| compound | symmetry | case | method | remark | result | expt. |
|---|---|---|---|---|---|---|
| α-bismuth telluride | - | - | rVV10 | - | V/N 36.1 Å^3/atom | volume 33.95 Å³/atom (diffraction) |
| AuRhO₂ | R3̄m | - | PBEsol+DMFT | - | maximum PM-phase persistent d-shell moment 0.000 μB; maximum equal-time d-shell moment 1.010 μB | - |
| Mo₂Si₃C₅ | R3m | [0001] axis strained by -1.5%, remaining dimensions unchanged | HISS | - | calculated bandgap energy 0.00 eV | - |
| TiAl₂ | Cmmm | -1% biaxial strain parallel to (100) | DFT (PBEsol) | - | calculated bandgap energy 0.00 eV | - |
| LaInC | P4/nmm | - | rMS-RPBEl | doubtful | DOS near EF (about ±0.2 eV) 0.550 states/eV per atom | - |
| Tl₃NbS₄ | I4̄3m | - | DD-r2SCANH+SOC | - | calculated bandgap energy 3.03 eV | optical gap 2.5 eV (optical transmittance edge) |
| Fe₄AsP₃Te₄ | P1 | - | DFT (PBEsol) | doubtful | hole conductivity effective mass (directional harmonic mean) 1.121 m_e | - |
| tantalum pentoxide (Ta₂O₅) | Pmmn | -1% biaxial strain parallel to (001) | DFT (r2SCAN) | - | longest center-to-vertex distance in the O coordination polyhedron 2.181 angstrom; perpendicular strain ε⊥ along the (001) normal 0.652 % | - |
| Mg₃HgTe₄ | P4̄3m | at 6 gigapascals | hybrid DFT (HSE06) | - | calculated bandgap energy 2.19 eV | - |
| V2FePd5 | I4/mmm | - | DFT (r2SCAN) | - | DOS near EF (about ±0.2 eV) 0.781 states/eV per atom; spin polarization ratio near the Fermi energy -1.42 %; largest single-site spin moment (m_max) 3.575 μB | - |
| ZrAlGe | P6̄2m | - | DFT (r2SCAN) | - | enthalpy of formation -0.51 eV per atom | - |
| Li₂BaCaSb₂ | P3̄m1 | - | optB88-vdW | - | θD from elastic constants 281.7 K | - |